Calculated properties

Pd6AgBi2 in C2/m was studied in r²SCAN, where its resistivity times mean free path along worst axis equals 21.6 ×10⁻¹⁶ Ω m².

Within r2SCAN+SOC, Li4Ga3Si3O12Br in P-43n is found to have a r2SCAN gap with the coupling of 4.64 eV.

TiCuAl in Cmcm was studied in r²SCAN, where its shear modulus equals 67.9 GPa, its Young's modulus equals 174 GPa, its Poisson ratio equals 0.28, its density equals 5.35 g/cm³, its hydrostatic bulk modulus equals 135 GPa and its universal anisotropy index equals 1.4.

Within r2SCAN+U+rVV10, K2VCl4F2 in C2/m is found to have a field gradient Vzz (K) of 0.55 ×10²¹ V/m², a field gradient's asymmetry (K) of 0.11, a quadrupole coupling size (K) of 0.799 MHz, a highest NQR line (K) of 0.400 MHz, a field gradient Vzz (V) of 0.181 ×10²¹ V/m² and a field gradient's asymmetry (V) of 0.97.

Within r²SCAN, VRuPt2 in Pmmn is found to have a net moment of 0.2 μB per atom.

Within r2SCAN+rVV10, InBi4 in C2/m is found to have a states at Fermi level with spin-orbit coupling of 0.48 per eV per atom.

Within r²SCAN, V5Cr4Pd in P4/mmm is found to have a shear modulus of 53.2 GPa, a Young's modulus of 141 GPa, a Poisson ratio of 0.33, a density of 7.21 g/cm³, a hydrostatic bulk modulus of 136 GPa and a universal anisotropy index of 0.72.

CaAl12O19 in P63/mmc was studied in r²SCAN, where its electrons per atom (filled shells, Al 3p) equals 0.7, its band centre from the valence band top (filled shells, Al 3p) equals -4.42 eV, its electrons per atom (filled shells, O 2p) equals 5.2 and its band centre from the valence band top (filled shells, O 2p) equals -3.22 eV.

Within r²SCAN, Y2Rh5SiB2 in P4/mbm is found to have a volume of 14 Å³ per atom.

VNiIrGa in I-4m2 was studied in r²SCAN, where its interband ε2 (3 eV) equals 27 and its interband ε2 (5 eV) equals 9.5.

Sr3Y(BO3)3 (BOYS) in R-3 was studied in GW (G₀W₀@r2SCAN), where its calculated least direct gap equals 7.60 eV, its quasiparticle weight at valence top equals 0.79, its quasiparticle weight at conduction bottom equals 0.86, its calculated band gap with spin-orbit coupling equals 7.58 eV and its calculated least direct gap with spin-orbit coupling equals 7.59 eV.

Within r2SCAN+rVV10, PdPtTe4 in P2/m is found to have a colour CIELAB (L*) of 87, a colour CIELAB (a*) of -1, a colour CIELAB (b*) of 2 and a colour CIELAB (C*) of 2.

Within r²SCAN, HoNiGe2 in Cmcm is found to have a field gradient Vzz (Ni) of -1.15 ×10²¹ V/m², a field gradient's asymmetry (Ni) of 0.06, a quadrupole coupling size (Ni) of 4.49 MHz and a highest NQR line (Ni) of 2.25 MHz.

Within r2SCAN+rVV10, K2TeCl4 in I4/mmm is found to have a mean Bader charge (K) of 0.87 e, a mean Bader charge (Te) of 0.88 e and a mean Bader charge (Cl) of -0.65 e.

C4H6O6 in P21 was studied in r²SCAN, where its r2SCAN gap without the coupling equals 4.76 eV.

Within r2SCAN+rVV10, Ba4Pt2Bi5 in P2/m is found to have an interband ε2 (0.5 eV) of 38, an interband ε2 (0.75 eV) of 34, an interband ε2 (1 eV) of 22, an interband ε2 (1.25 eV) of 18, an interband ε2 (1.5 eV) of 18 and an interband ε2 (2 eV) of 11.

C22H16N2O12 in P-1 was studied in r2SCAN+rVV10 shifted to the HSE06 gap, where its refractive index at 589 nm (at 29° from a) equals 1.49, its refractive index at 589 nm (at 30° from c) equals 1.94 and its refractive index at 589 nm (at 14° from b) equals 1.95.

K2PuW3O12 in R-3m was studied in r2SCAN+U, where its electrons per atom (filled shells, K 3p) equals 6.0, its band centre from the valence band top (filled shells, K 3p) equals -12.84 eV, its electrons per atom (filled shells, Pu 6d) equals 1.4, its band centre from the valence band top (filled shells, Pu 6d) equals -3.49 eV, its electrons per atom (filled shells, Pu 5f) equals 4.7 and its band centre from the valence band top (filled shells, Pu 5f) equals -1.27 eV.

RbKCrO3 in P-1 was studied in r2SCAN+U, where its site moments (Cr) equals 1.58 μB.

COS (carbonyl sulfide) in R3m was studied in r2SCAN+rVV10, where its mean electron mass equals 2.50 electron masses.

Within r2SCAN+rVV10, K2Cu2PuSe4 in C2/m is found to have a hole mass (along b) of 0.54 m_e and a hole mass (along a) of 4.6 m_e.

Within HSE06, RbHgAuSe2 in P2/c is found to have a calculated least direct gap of 2.54 eV, a calculated band gap with spin-orbit coupling of 1.91 eV and a calculated least direct gap with spin-orbit coupling of 2.51 eV.

SnF4 in Ccce was studied in r2SCAN+rVV10, where its volume equals 12 Å³ per atom. In experiments on SnF4 (I4/mmm), the volume is 13.01 Å³/atom (diffraction).

Ba2PdCuSn4 in Amm2 was studied in r²SCAN, where its shear modulus equals 29.7 GPa, its Young's modulus equals 75.4 GPa, its Poisson ratio equals 0.27, its density equals 6.88 g/cm³, its hydrostatic bulk modulus equals 53.0 GPa and its universal anisotropy index equals 0.34.